{"compound": "ordered Cd0.25Zn0.75Se0.25Te0.75", "space_group": "R3m", "method": "N12", "average volume per atom [Å³ per atom]": 28.2}
{"compound": "TaCuGeSi", "space_group": "P4/nmm", "method": "r²SCAN", "average volume per atom [Å³ per atom]": 14.5}
{"compound": "SrAuZn2Ga", "space_group": "Imm2", "method": "PBEsol+D3(BJ)", "average volume per atom [Å³ per atom]": 19.4}
{"compound": "La2PdCuGe2", "space_group": "P-6m2", "system": "+2.4% uniaxial strain along [1-100]", "method": "SevenNet-0 (machine-learned potential)", "average volume per atom [Å³ per atom]": 22.7}
{"compound": "Zr2Si (dizirconium silicide)", "space_group": "I4/mcm", "system": "+1.6% isotropic strain within the (001) plane", "method": "GGA-PBEsol", "average volume per atom [Å³ per atom]": 19.3, "observed": "unstrained Zr2Si (I4/mcm): volume = 19.29 Å³/atom (diffraction)"}
{"compound": "ordered BaSe0.25S0.5Te0.25", "space_group": "Pmmm", "method": "r²SCAN", "average volume per atom [Å³ per atom]": 36.9}
{"compound": "MgIr2Sn2", "space_group": "P-3m1", "method": "OFR2", "average volume per atom [Å³ per atom]": 18.6}
{"compound": "MgSnN2 (magnesium tin nitride)", "space_group": "R3m", "method": "PET-OMat-S (machine-learned potential)", "average volume per atom [Å³ per atom]": 14.5}
{"compound": "Zr3N2", "space_group": "R-3m", "method": "r²SCAN", "average volume per atom [Å³ per atom]": 14.6}
{"compound": "Y2ScN2", "space_group": "Cm", "method": "r2SCAN+rVV10", "average volume per atom [Å³ per atom]": 16.9}
{"compound": "HgTe (mercury telluride)", "space_group": "P42/mnm", "system": "+1.5% isotropic strain within the (001) plane", "method": "SevenNet-0 (machine-learned potential)", "average volume per atom [Å³ per atom]": 39.6, "observed": "unstrained HgTe (F-43m): volume = 33.85 Å³/atom (diffraction)"}
{"compound": "ordered Zn0.25Cd0.25Hg0.5S", "space_group": "I-4", "method": "PET-MAD-S 1.6 (machine-learned potential)", "average volume per atom [Å³ per atom]": 24.1}